Y1 Zn2 in Fd$\bar{3}$m, no. 227
functional: MACE-MPA-0 (machine-learned potential)
longitudinal speed of sound in a polycrystal: 4.194 km/s
transverse speed of sound in a polycrystal: 2.395 km/s
elastic Debye temperature: 296.9 K

Fe1 Pd3 in Pm$\bar{3}$m, no. 221, at the lattice parameters of Co$_{3}$Fe
functional: PET-OMat-S (machine-learned potential)
longitudinal speed of sound in a polycrystal: 8.046 km/s
transverse speed of sound in a polycrystal: 3.652 km/s
elastic Debye temperature: 550.2 K

Fe5 Ni1 O8 in F$\bar{4}$3m, no. 216
functional: SevenNet-l3i5 (machine-learned potential)
longitudinal speed of sound in a polycrystal: 5.241 km/s
transverse speed of sound in a polycrystal: 2.519 km/s
elastic Debye temperature: 376.7 K

perovskite BaSnO$_{3}$
functional: CHGNet 0.3.0 (machine-learned potential)
longitudinal speed of sound in a polycrystal: 5.273 km/s
transverse speed of sound in a polycrystal: 2.796 km/s
elastic Debye temperature: 379.9 K
lab value: longitudinal speed of sound 6.37 km/s (at 95% of full density, at room temperature, by ultrasonic pulse-echo, on a polycrystal), transverse speed of sound 3814 m/s (cubic, ceramic, ultrasonic pulse-echo), Debye temperature 497 K (cubic, single crystal, calorimetric)